Computed values

- wurtsalt ZnZrN₂, ε_biax = -1.5% in the (0001) plane: DFT (LDA) average volume per atom 12 Å3/atom
- NiAu in P4/nmm: DFT (PBEsol) (remark: without LO-TO splitting) top zone-centre optical mode 241 cm^-1
- BaCu₂HfS₄ in I222, uniaxial strain ∥ [100]: -2.4%: PET-OMat-S (machine-learned potential) average volume per atom 24 Å3/atom
- MgCd₃Hg₂Se₆ in P3m1: N12 bulk modulus B_0 47 GPa
- Sr₄PBiO in I4mm: MACE-MPA-0+D3(BJ) (machine-learned potential) average volume per atom 29 Å3/atom
- Pb₆SSe₃Te₂ in C2/m: MS-PBEl (remark: doubtful: it includes the strain energy of another functional's geometry) ΔE_f -0.4 eV/atom
- Cd₆SeTe₅ in Pmm2: DFT (PBEsol) average volume per atom 33 Å3/atom
- Rb₂Ba₂BiSb in P4̄m2, at the lattice parameters of K₂Ba₂BiSb: hybrid DFT (HSE06) mean nearest-neighbour (NN) spacing 3.591 Å, average distance from the Rb site to its 4 nearest neighbors 3.597 Å
- MgAl₂Se₄ in I4̄2m, ε_biax = -1.5% in the (001) plane: TM strain energy 3.058 meV per atom, half-trace of the in-plane stress tensor (compression negative) -1.348 GPa
- VNiSi in Imma: DFT (PBEsol) ΔE_f -0.6 eV/atom
- Ga₂AlInP₄ in Cm: hybrid DFT (HSE06) calculated E_g 1.3 eV
- Zr₂SSe₂Te in Pm, uniaxial strain ∥ [001]: +1.6%: HSE12 calculated E_g 0.5 eV
- Y2Pt3PdSi2 in P3m1: AM05 calculated E_g 0.0 eV
- Mn₂SnTe₄ in Cmmm: DFT (PBEsol) (remark: not the ground state) ΔE_f 0.0 eV/atom
- AuPt2Sn in P4/mmm: hybrid DFT (HSE06) calculated E_g 0.0 eV
- ZnTe in F-43m, +1.5% biaxial strain in the (111) plane: Stillinger-Weber (force field) average volume per atom 29 Å3/atom; vs observed: unstrained ZnTe (F-43m): volume 28.22 Å³/atom (diffraction)
- LiGaC in F-43m: WC lowest zone-center optical phonon frequency (negative if imaginary) 446.4 cm^-1
- SrMnRuP₂ in I4̄m2: PET-OMat-S (machine-learned potential) (remark: not the ground state) bulk modulus B_0 68 GPa
- RbBaSb in P6₃/mmc: DFT (r2SCAN) modulus of rigidity (Hill average) 9.17 GPa, modulus of elasticity (Hill average) 24.08 GPa, C11 41.55 GPa, C12 32.50 GPa, C13 5.26 GPa
- CsLi2F3 in I4/mmm: AM05 ΔE_f -3.0 eV/atom
- Pd₉Al₂Cd in P3̄m1, at the lattice parameters of Pd₉CdIn₂: DFT (PBEsol) DOS within ~0.4 eV of E_F 0.854 states/eV per atom
- NbFeAs in F4̄3m: DFT (PBEsol) lowest zone-center optical phonon frequency (negative if imaginary) 233.9 cm^-1, orientationally averaged electronic relative permittivity ε_r,∞ 22.87, orientation-averaged phonon thermal conductivity at 300 K 38.54 W/m·K, Tr(κ_L)/3 at 300 K with zero isotopic mass variance 38.71 W/m·K, long-wavelength index of refraction (isotropic average) 4.783, double refraction (n_e − n_o) 0.000
- MoS2 in R-3m: rVV10 (remark: without LO-TO splitting) top zone-centre optical mode 375 cm^-1; vs observed: MoS2 (P63/mmc): highest zone-centre phonon 470 cm⁻¹ (300 K, infrared reflectivity)
- NaBiS₂ in I4₁/amd: DFT (r2SCAN) average volume per atom 24 Å3/atom
- Hf₂GaN in P6₃/mmc: DFT (r2SCAN) average volume per atom 15 Å3/atom
- In₂Al₂N₃Sb in Pmm2: DFT (PBEsol) (remark: without LO-TO splitting) top zone-centre optical mode 703 cm^-1
- InGaAl₄N₆ in P3m1: DFT (r2SCAN) electron band mass 0.32 m0
- Ta₄AlSi in I422: vdW-DF2 average volume per atom 17 Å3/atom
- rocksalt SnAs, at a pressure of 2 GPa: DFT (PBEsol) C44 22.68 GPa, Poisson's ratio from the Hill-averaged bulk and shear moduli 0.304, longitudinal sound velocity v_l (polycrystalline) 4.341 km/s, transverse elastic wave velocity in the polycrystal 2.302 km/s, θ_D from elastic constants 270.4 K; vs observed: SnAs (Fm-3m) at ambient pressure: Debye temperature 235 K (calorimetric)
- SnSe in P2₁/m, at a pressure of 1.5 GPa: DFT (PBEsol) lowest zone-center optical phonon frequency (negative if imaginary) 38.30 cm^-1
- CdLa₂PbO₆ in R3: HLE17 electron band mass 0.76 m0
- PdTa₂S₄Se₂ in C2/m: r²SCAN+D3(BJ) calculated density 6.883 g/cm3, mean nearest-neighbour (NN) spacing 2.425 Å, a-axis length 12.15 Å, unit-cell parameter b 3.302 Å, c 9.983 Å, lattice angle β of the conventional cell 114.7 degrees